MnCo<sub>2</sub>CsBr<sub>8</sub> [R-3] by r2SCAN+U+rVV10 -> site moments (Co) 2.61 μB, site moments (Mn) -4.34 μB
SnRuMn<sub>2</sub> [I-4m2] by r2SCAN meta-GGA -> site moments (Ru) 0.04 μB
ScAmSb [P4/nmm] by r2SCAN+rVV10 -> site moments (Am) 6.78 μB, site moments (Sc) 0.79 μB, site moments (Sb) -0.08 μB
Ga<sub>2</sub>RhCr [Fm-3m] by r2SCAN meta-GGA -> site moments (Cr) 3.23 μB, site moments (Rh) 0.03 μB, site moments (Ga) -0.05 μB
ZnEuBaTe<sub>3</sub> [Cmcm] by r2SCAN+rVV10 -> site moments (Eu) 6.88 μB
Sn2VBr6 [P21/c] by r2SCAN+U+rVV10 -> site moments (V) 2.56 μB
palladium trifluoride [R-3c] by r2SCAN meta-GGA -> site moments (Pd) 0.69 μB, site moments (F) 0.07 μB [measured: PdF3 (R-3): ordered moment 1.75 μB (powder, for Pd, neutron diffraction)]
SrNpTiO6 [P-31c] by r2SCAN+U -> site moments (Np) 1.05 μB, site moments (O) -0.05 μB
PuAgNaCl<sub>6</sub> [P-31c] by r2SCAN+rVV10 -> site moments (Ag) -0.04 μB, site moments (Pu) 3.91 μB
NiCu<sub>2</sub>F<sub>6</sub> [C2/m] by r2SCAN+U -> site moments (Cu) 0.76 μB, site moments (Ni) -1.73 μB
Al<sub>3</sub>NiHf<sub>2</sub> [P6<sub>3</sub>/mmc] by r2SCAN meta-GGA -> site moments (Hf) 0.34 μB, site moments (Ni) 0.17 μB
CaMgNi4 [F-43m] by r2SCAN meta-GGA -> site moments (Ni) 0.39 μB